compound	space group	functional	bulk modulus [GPa]	experimental value
SrAg<sub>2</sub>GeS<sub>4</sub>	I222	r²SCAN	48	-
NaGa(SeO<sub>4</sub>)<sub>2</sub>	C2/m	r2SCAN+rVV10	51	-
LiCr2B6	P6/mmm	r²SCAN	164	-
hafnium rhenium boride Hf<sub>2</sub>ReB<sub>2</sub>	P4/mbm	r²SCAN	242	-
perovskite SrIrO3	Pnma	r²SCAN	190	bulk modulus = 187.1 GPa
Ti₄KN₅	R3̄m	r²SCAN	199	-
intermetallic FeAl<sub>6</sub>	Cmcm	r²SCAN	119	-
intermetallic Nb<sub>6</sub>OsPd	Pm-3	r²SCAN	217	-
HgCdTe2	R3m	r²SCAN	40	-
yttrium telluride YTe<sub>2</sub>	P4/nmm	r2SCAN+rVV10	65	-
WRu3Si2	P4/mmm	r²SCAN	303	-
Zr3Sn2	P4/mbm	r²SCAN	112	-